Computed values

At the GGA-PBEsol level, mercury substituting for indium in Ga2InN6Sc3 (space group Cm) (1 in 4) shows a calculated largest energy gap near the Fermi level of 1.269 eV and a calculated energy of the lowest unoccupied state relative to the highest occupied state of 0.000 eV.
At the HSE06@PBE level, neutral antisite selenium on the lead sublattice in Pb2SSe (space group R-3m) (28-atom cell) shows a calculated largest energy gap near the Fermi level of 0.882 eV and a calculated energy of the lowest unoccupied state relative to the highest occupied state of 0.882 eV. In experiments on undoped PbS0.5Se0.5 (alloy, Fm-3m), the band gap is 0.33 eV (300 K).
At the r²SCAN level, neutral antisite zinc on the cadmium sublattice in CdHgS4Zn2 (space group P3m1) (32-atom cell) shows a calculated largest energy gap near the Fermi level of 1.190 eV and a calculated energy of the lowest unoccupied state relative to the highest occupied state of 1.190 eV.
At the RPBE level, silicon substituting for nitrogen in gamma-lithium boron nitride (1 in 8) (remark: doubtful: the moment doesn't fit the electron count, so bands are partly filled on this k-mesh) shows a calculated largest energy gap near the Fermi level of 1.015 eV and a calculated energy of the lowest unoccupied state relative to the highest occupied state of 0.000 eV.
According to HSE03, germanium substituting for bismuth in skippenite (Bi2Se2Te) (space group R-3m) (1 in 14) has a calculated largest energy gap near the Fermi level of 0.622 eV, a calculated energy of the lowest unoccupied state relative to the highest occupied state of 0.000 eV, a M_tot per cell of 1 Bohr magnetons and a maximum spin magnetic moment on a single atom of 0.070 Bohr magnetons. As measured, undoped Bi2Se2Te (alloy, R-3m) has a band gap of 0.25 eV (ARPES at 10-80 K).
According to LDA, a neutral zinc vacancy in CdTe2Zn (space group P3m1) (36-atom cell) has a calculated largest energy gap near the Fermi level of 0.717 eV and a calculated energy of the lowest unoccupied state relative to the highest occupied state of 0.000 eV.
According to GGA-PBEsol, neutral antisite selenium on the tellurium sublattice (5-fold site) in SSeTe4Y4 (space group Imm2) (30-atom cell) has a calculated largest energy gap near the Fermi level of 0.620 eV and a calculated energy of the lowest unoccupied state relative to the highest occupied state of 0.620 eV.
At the GGA-PBE level, Ga substituting for Al in InAlO3 (space group R3c) (1 in 8) shows a calculated largest energy gap near the Fermi level of 2.574 eV and a calculated energy of the lowest unoccupied state relative to the highest occupied state of 2.574 eV.
At the GGA-PBE level, lutetium substituting for calcium in CCa2O6Si (space group R32) (1 in 8) shows a calculated largest energy gap near the Fermi level of 3.583 eV and a calculated energy of the lowest unoccupied state relative to the highest occupied state of 0.000 eV.
At the GGA-PBEsol level, copper substituting for mercury in HgMg2SeTe2 (space group I-4m2) (1 in 5) shows a calculated largest energy gap near the Fermi level of 0.735 eV and a calculated energy of the lowest unoccupied state relative to the highest occupied state of 0.000 eV.
At the PBE0+D3(BJ) level, phosphorus substituting for selenium in Ga3InS3Se (space group P3m1) (1 in 4) (remark: doubtful) shows a calculated largest energy gap near the Fermi level of 1.469 eV, a M_tot per cell of 0.500 Bohr magnetons and a maximum spin magnetic moment on a single atom of 0.137 Bohr magnetons.
According to PBE0@PBE, alpha-cristobalite SiO2 (space group P41212) has a calculated largest energy gap near the Fermi level of 8.295 eV and a calculated energy of the lowest unoccupied state relative to the highest occupied state of 8.295 eV. When SiO2 (amorphous, fused silica) is measured, the band gap is 8.9 eV.